Within r2SCAN+rVV10, NaLiWCl6 [Pmmm] is found to have a V/N of 26.1 Å3/atom. Within HSE06, Al3BC2 [No. 164] is found to have a V/N of 11.6 Å3/atom. Cs3RbBr4 [No. 166] was studied in HSEsol, where its V/N equals 37.4 Å3/atom. xenotime YbPO4 was studied in r²SCAN, where its V/N equals 11.6 Å3/atom. Experimentally, it has a volume of 11.52 Å³/atom (diffraction). NaIn2Cl3 [No. 139] was studied in r2SCAN+rVV10, where its V/N equals 28.2 Å3/atom. Within r2SCAN+D4, AlSbCl8 [Cmcm] is found to have a V/N of 28.3 Å3/atom. Ni4CdP3 [No. 44] was studied in r²SCAN, where its V/N equals 12.9 Å3/atom. CaCoGe2 [No. 63] was studied in r²SCAN, where its V/N equals 18.1 Å3/atom. Ti3Ga2 [No. 127] was studied in r²SCAN, where its V/N equals 16.5 Å3/atom. TaRuP [No. 189] (no spin) was studied in r²SCAN, where its V/N equals 14.0 Å3/atom. Ca2Hg2FeO5 [No. 160] was studied in r2SCAN+U, where its V/N equals 16.0 Å3/atom. Within PBE, NpPtB2 [No. 166] is found to have a V/N of 16.1 Å3/atom. Within r²SCAN, NdPdAg4As2 [P21/m] (no spin) is found to have a V/N of 19.2 Å3/atom. LiBaNbO4 [I-4] was studied in HSE06, where its V/N equals 16.6 Å3/atom. SrLu2O4 [No. 227] was studied in r2SCANh, where its V/N equals 15.8 Å3/atom. LiLuTe2 [No. 164] was studied in r²SCAN, where its V/N equals 27.8 Å3/atom. FeNbF6 [No. 2] was studied in r²SCAN, where its V/N equals 14.4 Å3/atom. As measured, it has a volume of 14.52 Å³/atom (diffraction). K3Cu8Te2S4 [C2/m] was studied in r²SCAN, where its V/N equals 19.8 Å3/atom. WReSi [Pnma] (no spin) was studied in r²SCAN, where its V/N equals 14.4 Å3/atom. Within PBE, Rb5Au3O2 [No. 55] is found to have a V/N of 31.8 Å3/atom. In the lab, it shows a volume of 29.92 Å³/atom (diffraction). CsRu2O5(OH) [No. 9] was studied in r²SCAN, where its V/N equals 13.5 Å3/atom. Within r2SCANh, Bi2MgO6 [P-31m] (no spin) is found to have a V/N of 12.7 Å3/atom. Within r²SCAN, K3Cr2VO6 [No. 12] is found to have a V/N of 12.1 Å3/atom. Within r²SCAN, Th3CoNi2Al3 [No. 189] is found to have a V/N of 19.2 Å3/atom. Within r2SCAN+U, CsYFe2O8 [No. 164] is found to have a V/N of 19.4 Å3/atom. LiMg2HgF6 [No. 148] was studied in r²SCAN, where its V/N equals 13.8 Å3/atom. Cs2NaNpCl6 [Fm-3m] was studied in r2SCAN+rVV10, where its V/N equals 31.7 Å3/atom. Within r2SCAN+rVV10, SeO2 [No. 1] is found to have a V/N of 16.7 Å3/atom. In the lab, SeO2 (P42/mbc) shows a volume of 14.75 Å³/atom (286 K, diffraction). RbGeBr3 [No. 33] was studied in r²SCAN, where its V/N equals 35.8 Å3/atom. Measurements on it find a volume of 34.80 Å³/atom (diffraction). CsTlF3 [No. 148] was studied in r2SCAN+rVV10, where its V/N equals 21.2 Å3/atom. Within r²SCAN, CsAg2As [No. 141] is found to have a V/N of 34.9 Å3/atom. Within PBE, Al2TeO6 [No. 136] is found to have a V/N of 10.0 Å3/atom.